First-principles data

Formula, Symmetry, System, observed, Functional, Remark, Result
monoclinic Sb₂SeSTe, #9, -, -, GGA-PBEsol, doubtful, static relative permittivity 43.4
orthorhombic YTaN₂O, #26, -, -, GGA-PBEsol, -, static relative permittivity 42.9
rhombohedral In₂Ga₂AlP₅, #160, -, -, r2SCAN meta-GGA, -, theoretical direct band gap 1.314 eV
orthorhombic In₂Al₂P₃Bi, #38, -, -, r2SCAN meta-GGA, -, crystal density 4.739 g cm⁻³; mean NN distance 2.482 angstrom; unit cell dimension a 4.179 angstrom; unit-cell edge length b 8.290 angstrom; length of lattice vector c 11.84 angstrom; mean distance between the bismuth site and the 4 closest atoms 2.700 angstrom
monoclinic Cd₄Zn₂SeS₃Te₂, #5, -3% biaxial strain parallel to (001), -, Stillinger-Weber (force field), -, atomic volume 25.4 Å³ per atom
Au3As, Pm-3m, -, -, GGA-PBEsol, -, theoretical band-gap energy 0.34 eV
spinel Si₃N₄, -, under uniaxial strain of +4.5% in the [111] direction, "unstrained Si3N4 (P63/m): thermal conductivity 69 W/(m K) (in the basal plane, 300 K); unstrained Si3N4 (phase not stated): thermal conductivity 30 W/(m K) (dense ceramic); unstrained Si3N4 (β, P63/m): thermal conductivity 180 W/(m K) (along c, individual grain in sintered ceramic, thermoreflectance microscopy)", GGA-PBEsol, -, "min. optical phonon freq. at Γ (imag. as negative) 288.5 cm-1; κl,avg (300 K) 74.75 W/(m·K); κL perpendicular to c at 300 K 77.81 W/(m·K); lattice contribution to the c-axis thermal conductivity at 300 K 68.63 W/(m·K); Tr(κL)/3 at 300 K with zero isotopic mass variance 76.30 W/(m·K)"
RhAl2In, I-4m2, -, -, HSE06 hybrid DFT, -, atomic volume 16.0 Å³ per atom